## Mn2Se3 (R-3, #148)
PET-OMat-S (machine-learned potential) results
incompressibility: 62 GPa

## cubic lead titanium oxide (Pm-3m, #221), Pmmm initial structure
DFT (LDA) results
energy difference ΔE with respect to the P4mm phase: 17.44 meV atom⁻¹

## InB3N2P2 (Amm2, #38)
DFT-PBEsol results
enthalpy of formation: 0.1 eV atom⁻¹

## Zn2Cd4S3Se3 (P3m1, #156)
DFT-PBEsol results
orientationally averaged effective hole mass (harmonic average): 0.273 m0

## Ga4TeSe2S (P3m1)
PBEsol+D3 results
enthalpy of formation: -0.5 eV atom⁻¹

## Bi3Pt2 (P6_3/mmc, #194)
DFT-r2SCAN results
incompressibility: 103 GPa

## calcium dichloride (CaCl2) (Fm-3m, #225), +1% biaxial strain parallel to (001)
HSE06+D3(BJ) results
calculated Eg: 6.2 eV
experiment: unstrained CaCl2 (Pnnm): band gap = 10.5 eV (single crystal, XPS and quantum yield)

## rock-salt TlBr (Fm-3m)
DFT-r2SCAN results
incompressibility: 19 GPa
experiment: TlBr (CsCl type, Pm-3m): bulk modulus = 22.47 GPa (single crystal, 293 K, adiabatic, ultrasonic pulse)

## Mg2Cu3O5 (I-4m2), at 12 GPa
DFT-PBE results
V/N: 10 Å³/atom

## AlScGa2O6 (R3, #146)
LDA (VWN) results
calculated Eg: 3.9 eV

## ordered Ba0.5Ca0.5ZrO3 (P4/mmm, #123), lattice parameters set to SrCaZr2O6 values
DFT-PBE results
average nearest-neighbour interatomic distance: 2.229 angstrom
average distance from the Ba site to its 12 nearest neighbors: 2.976 angstrom

## Sn4CuAg11 (Fmm2, #42), -3% biaxial strain parallel to (010)
DFT-r2SCAN results
V/N: 18 Å³/atom

## ZrPt2SnS8 (P2)
MS2 results
remark: doubtful: it includes the strain energy of another functional's geometry
enthalpy of formation: -0.7 eV atom⁻¹

## rock-salt GaP (Fm-3m)
DFT-r2SCAN results
remark: doubtful: it includes the strain energy of another functional's geometry
enthalpy of formation: 0.0 eV atom⁻¹
experiment: GaP (F-43m): formation enthalpy = -103.2 kJ/mol (298 K, tin solution calorimetry)

## ZrSiC2 (P63mc)
PET-OMat-S (machine-learned potential) results
V/N: 14 Å³/atom

## In2PAs (P-4m2)
HSE06@PBE results
calculated minimum direct energy gap: 0.960 eV